Computed values

When CuH4BiO4 in P2/m is calculated with r2SCAN (remark: doubtful: it includes the strain energy of another functional's geometry), the formation enthalpy is -0.9 eV atom⁻¹.

We ran r2SCAN on MgZnO2 in R-3m (-3% biaxial strain in the (0001) plane) and found that its calculated smallest direct gap is 3.880 eV. In experiments on MgZnO2 (alloy, P63mc), the band gap is 4.5 eV (film).

We ran PBE on SrCaRu2O6 in I-42m (+1.5% biaxial strain in the (100) plane) and found that its V/N is 12 Å3/atom.

When AgCrSe2 in R-3m is calculated with PET-OMat-S (machine-learned potential), the wavenumber of the lowest-lying optical phonon at the Brillouin zone centre (negative if imaginary) is 32.07 1/cm.